DFT results

MnFeZn4 [P4/mmm] | HSEsol | magnetic moment: 1.14 Bohr magnetons per atom
Sc2MnAuC [P4/mmm], at 4 GPa | PBEsol (remark: not the ground state) | magnetic moment: 0.00 Bohr magnetons per atom
AsCsMn [P4/nmm] | r2SCAN+D3(BJ) (remark: not the ground state; doubtful: it relaxed to a cell whose proportions differ from the given one's by over 8%) | magnetic moment: 1.58 Bohr magnetons per atom
Au$_5$Mn [P$\bar{6}$2m], +6.75% shear deformation between [0001] and [1$\bar{1}$00] | r2SCAN | magnetic moment: 0.76 Bohr magnetons per atom
FeInRh$_2$ [P4/mmm], uniaxially strained by -3% along [100] | AM05 | magnetic moment: 1.07 Bohr magnetons per atom
GaGeMn [P4/nmm], under uniaxial strain of -2.4% in the [100] direction, other dimensions fixed | BEEF-vdW | magnetic moment: 0.71 Bohr magnetons per atom [experimental value: unstrained GaGeMn (P4/nmm): saturation moment per atom 0.5533 μB (4.2 K, saturation magnetization)]
D022 VPt3 [I4/mmm], +3% biaxial strain in the (100) plane, other dimensions held | LDA | magnetic moment: 0.12 Bohr magnetons per atom [experimental value: unstrained VPt3 (I4/mmm): saturation moment per atom 0.025 μB (4.2 K, high-field magnetization to 150 kOe)]
MnO$_2$Se$_2$Sr$_2$Zn [Cm], cell parameters taken from Sr$_2$MnZnO$_2$S$_2$ | HSE06 | magnetic moment: 0.00 Bohr magnetons per atom
K2CoF2Br2 [C2/m], -1% biaxial strain in the (001) plane | HSE06 | magnetic moment: 0.43 Bohr magnetons per atom
Co$_5$Mg [P$\bar{6}$2m] | PBEsol+SOC | magnetic moment: 1.20 Bohr magnetons per atom
L12 Co$_3$Ti, +1.5% biaxial strain parallel to (001), zero out-of-plane strain | AM05+SOC | magnetic moment: 0.68 Bohr magnetons per atom
MoPtTe$_4$ [P$\bar{3}$m1] | LDA | magnetic moment: 0.00 Bohr magnetons per atom
Cl$_6$RhSr [R$\bar{3}$m] | r2SCAN (remark: doubtful: it relaxed to a cell whose proportions differ from the given one's by over 8%) | magnetic moment: 0.12 Bohr magnetons per atom
Al$_2$CLaMn$_2$ [P4/mmm] | SCAN+rVV10 | magnetic moment: 0.86 Bohr magnetons per atom
Fe2Co [Fd-3m] | r2SCAN | magnetic moment: 2.42 Bohr magnetons per atom
MnPd [P4/mmm] | mBEEF | magnetic moment: 0.00 Bohr magnetons per atom